| Compound | Space group | Case | Method | Remark | Result | expt. |
|---|---|---|---|---|---|---|
| CoNiRh4S8 | F-43m, no. 216 | - | PBE | - | ρ_calc 5.715 g/cm3; average nearest-neighbor distance 2.233 Å; length of lattice vector a 9.702 Å; avg. NN distance at the Co site (4 neighbors) 2.155 Å | - |
| FeB-type ZrSi | - | - | PBE | - | D(E) averaged from about 0.2 eV below to about 0.2 eV above EF 0.270 states/eV per atom | - |
| Pb3HfNb2O9 | Cmmm, no. 65 | -2.4% equibiaxial strain in (001) | PBEsol | - | D(E) averaged from about 0.4 eV below to about 0.4 eV above EF 0.303 states/eV per atom; mean in-plane normal stress in the tension-positive convention -10.86 GPa | - |
| ordered InSe0.5S0.5 | Cm, no. 8 | - | PET-OMat-S (machine-learned potential) | doubtful: it includes the strain energy of another functional's geometry | energy relative to the Cm ordering with 39% unlike pairs 3.653 meV atom⁻¹ | - |
| ZrZn2Al | P4/mmm | - | PBEsol | - | D(E) averaged from about 0.2 eV below to about 0.2 eV above EF 0.327 states/eV per atom; Fermi-surface average of vF 6.084 10⁵ m/s; isotropic shear modulus μ (Hill approximation) 75.05 GPa; isotropic Young's modulus in the Voigt–Reuss–Hill (VRH) scheme 184.0 GPa; elastic constant C11 195.2 GPa; elastic constant C12 72.44 GPa | - |
| Ge4S2SeTe | Pm, no. 6 | +1% equibiaxial strain in (001) | LDA | - | average electron effective mass 0.16 m₀ | - |
| AlN | F-43m | - | LAK | - | average volume per atom 10.5 A^3/atom | AlN (P63mc): volume 10.43 Å³/atom (diffraction) |
| CdMnTe2 | P-3m1, no. 164 | - | WC | - | D(E) averaged from about 0.2 eV below to about 0.2 eV above EF 0.450 states/eV per atom; Fermi-surface average of vF 3.870 10⁵ m/s; spin polarization near EF -7.33 %; largest local magnetic moment (spin contribution) 3.970 μ_B | - |
| TaW2MoS8 | Pmm2, no. 25 | - | optB86b-vdW | - | computed band gap 0.00 eV | - |
| CuZr | Cm, no. 8 | +3% equibiaxial strain in (010) | PBEsol | - | length of lattice vector a 6.628 Å; lattice parameter b 7.910 Å; c 5.460 Å; ρ_calc 7.410 g/cm3; average nearest-neighbor distance 2.601 Å; minimum first-shell distance around Zr 2.681 Å | unstrained CuZr (amorphous): density 7.404 g/cm³ |
| Ti4RuNi3Si4 | Pm | - | MACE-MPA-0 (machine-learned potential) | - | average volume per atom 13.6 A^3/atom | - |
| ordered Cd0.8Mg0.2Te | R3m, no. 160 | - | AM05 | doubtful: it includes the strain energy of another functional's geometry | E_f -0.48 eV per atom | - |
| cubic GeTe | Fm-3m | - | MS2 | - | average volume per atom 25.4 A^3/atom | volume 27.27 Å³/atom (diffraction) |
| Be3Cd2Zn2S7 | R3m, no. 160 | - | PBEsol | - | average electron effective mass 0.26 m₀ | - |
| Sc3BiO6 | R3, no. 146 | - | PBEsol | - | B0 157 GPa | - |
| GaSe | - | nanosheet | r2SCAN | - | valence band maximum below the vacuum level 6.07 eV | - |